Formula, Symmetry, System, measured, Method, Remark, Result
SnBiTe₃, "R3̄, No. 148", -, -, HSE06+D3(BJ), -, lowest optical phonon frequency at Γ (imaginary shown as negative) 31.89 cm^-1
rutile VO2, P42/mnm, at 10 GPa, "VO2 (low-temperature phase, P21/c) at ambient pressure: highest zone-centre phonon = 710 cm⁻¹ (infrared-active, E perpendicular to a_m, infrared spectroscopy)", DFT-LDA, without LO-TO splitting, ω_max(Γ) 770 cm^-1
AgCuIn4, P4/mmm, -, -, HSE06 hybrid DFT, -, calculated energy gap 0.00 eV
YBiOS₂, "Ima2, No. 46", -, -, r2SCAN0, -, calculated energy gap 3.26 eV
Zr₄InGeN₂, "P6̄m2, No. 187", -, -, r2SCAN meta-GGA, -, atomic volume 16.7 Å³/atom
LuBS₃, "C2/m, No. 12", -, -, PET-OMAD-S (machine-learned potential), -, atomic volume 17.0 Å³/atom
Cs₃Rb₃Cl₂Br₄, "C2, No. 5", -, -, DFT (PBEsol), -, isotropic shear modulus μ (Hill approximation) 6.55 GPa; Young's modulus (Voigt–Reuss–Hill average) 16.94 GPa; ω_max(Γ) of the simulation cell 115.1 cm^-1; energy relative to the composition-weighted average of Cs₃ClBr₂ and Rb₃ClBr₂ in their Immm forms 3.735 meV per atom; isotropic Poisson ratio (VRH) 0.292; longitudinal wave velocity of the polycrystalline aggregate 2.529 km s⁻¹
magnesium germanium nitride (MgGeN₂), "I4̄2d, No. 122", -, -, DFT (PBEsol), -, optical birefringence (extraordinary minus ordinary) 0.091
ZrVSn, P4/nmm, on the lattice of ZrTiSn, -, HISS, -, density of electronic states g(E) within roughly 0.2 eV on either side of the Fermi level 0.450 states/eV per atom
C15 ZrCo₂, -, +0.8% [001] uniaxial strain, unstrained ZrCo2 (Fd-3m): volume = 13.89 Å³/atom (diffraction), SevenNet-0 (machine-learned potential), -, atomic volume 13.9 Å³/atom
NbCu, P63/mmc, -, -, HISS, -, density of electronic states g(E) within roughly 0.2 eV on either side of the Fermi level 0.284 states/eV per atom; Fermi velocity averaged over the Fermi surface 4.567 10⁵ m/s; isotropic shear modulus μ (Hill approximation) 44.51 GPa; Young's modulus (Voigt–Reuss–Hill average) 122.6 GPa; elastic modulus C11 208.5 GPa; elastic modulus C12 159.1 GPa
LaPtSn, "P6̄m2, No. 187", -, LaPtSn (Pnma): volume = 23.63 Å³/atom (diffraction), HSEsol, -, atomic volume 24.0 Å³/atom
LaN₂, "C2/c, No. 15", -, -, r2SCAN meta-GGA, -, electron-phonon coupling constant λ 0.490; mean free path of electrons at 300 K 4.623 nm
spinel tritin tetranitride, -, -, "band gap = 1.55 eV (γ, spinel)", evGW@r2SCAN, -, calculated energy gap 1.49 eV
NbFe2Ni, P4/mmm, at 2.5 GPa, -, DFT (PBEsol), -, density of electronic states g(E) within roughly 0.2 eV on either side of the Fermi level 0.838 states/eV per atom; Fermi velocity averaged over the Fermi surface 3.105 10⁵ m/s; spin polarisation near the Fermi level -37.55 %; largest single-site spin moment (m_max) 1.484 Bohr magnetons
V₃MoN₄, "P6̄m2, No. 187", -, -, DFT (PBEsol), -, elastic modulus C33 917.4 GPa; elastic modulus C44 260.1 GPa; isotropic Poisson ratio (VRH) 0.200; longitudinal wave velocity of the polycrystalline aggregate 10.05 km s⁻¹; polycrystalline transverse sound velocity 6.160 km s⁻¹; Debye temperature from elastic constants 982.9 K